{"compound": "NaMgSb", "space_group": "#129", "method": "r2SCAN+rVV10", "cell volume per atom [Å³ per atom]": 27.0, "experimental value": "volume 27.57 Å³/atom (diffraction)"}
{"compound": "Cs2LiLuF6", "space_group": "#225", "method": "r2SCAN0", "cell volume per atom [Å³ per atom]": 16.6}
{"compound": "RbK5S3", "space_group": "#44", "method": "DFT-r2SCAN", "cell volume per atom [Å³ per atom]": 34.8}
{"compound": "CsBeVO4", "space_group": "P63", "method": "r2SCAN+rVV10", "cell volume per atom [Å³ per atom]": 15.8}
{"compound": "Co2PtS3", "space_group": "#131", "method": "r2SCAN+rVV10", "cell volume per atom [Å³ per atom]": 17.8}
{"compound": "GdHfRu6B4", "space_group": "#47", "method": "DFT-r2SCAN", "cell volume per atom [Å³ per atom]": 12.8}
{"compound": "Ba2VF6", "space_group": "#139", "method": "r2SCAN+U", "cell volume per atom [Å³ per atom]": 15.5}
{"compound": "CoPS", "space_group": "#31", "method": "DFT-r2SCAN", "cell volume per atom [Å³ per atom]": 13.4}